Calculated properties

At the HSE06@PBE level, the (100) surface plane of orthorhombic Ag2 Ge1 S3 [#36] (17.5-Å-thick slab) shows a conduction band minimum below the vacuum level of 4.41 eV.

At the optB88-vdW level, a (10-10) film of Al5 Ga1 N6 (~9 Å thick ({11-20} of the parent hexagonal lattice), outermost Al replaced by In) shows a conduction band minimum below the vacuum level of 4.19 eV.

According to PBE, the (11-20) surface plane of rhombohedral F2 Lu1 Se2 Y1 [#166] (8.1-Å-thick slab) has a conduction band minimum below the vacuum level of 3.01 eV.

At the PBE0@PBE level, the (11-20) surface plane of wurtzite magnesium telluride (6.8-Å-thick slab) shows a conduction band minimum below the vacuum level of 2.52 eV.

At the PBEsol level, the (110) surface of cubic K2SiF6 [Fm-3m] (8.6 Å film) shows a conduction band minimum below the vacuum level of 1.44 eV.

According to PBE, the (110) surface of zinc-blende CdS [F-43m] (16.8 Å film) has a conduction band minimum below the vacuum level of 4.62 eV. In the lab, CdS (P63mc) shows an electron affinity of 4.8 eV (single crystal, photoemission).

According to HSE06@PBE, the (11-20) surface plane of rhombohedral Cd5 S4 Se1 [#160] (8.5-Å-thick slab) has a conduction band minimum below the vacuum level of 4.19 eV.

According to PBE+D4, a sheet of trigonal In2 S1 Se1 [#156] (4-layer-thick film) (remark: doubtful) has a conduction band minimum below the vacuum level of 4.62 eV.

At the PBEsol level, the (11-20) surface plane of rhombohedral Hg2 S5 Zn3 [#160] (3.9-Å-thick slab) shows a conduction band minimum below the vacuum level of 3.85 eV.

At the PBEsol level, the (001) surface of diamond-cubic Ge [Fd-3m] (4.3 Å film, hydrogen-capped) shows a conduction band minimum below the vacuum level of 3.25 eV.

At the r²SCAN level, a sheet of orthorhombic GeS [Pnma] (2 layers) shows a conduction band minimum below the vacuum level of 3.43 eV. As measured, GeS (Pnma) has an electron affinity of 4.11 eV (photoemission ionisation energy minus band gap).

According to PBEsol, the (001) surface of SnOS [P213] (8.6 Å film) has a conduction band minimum below the vacuum level of 5.32 eV.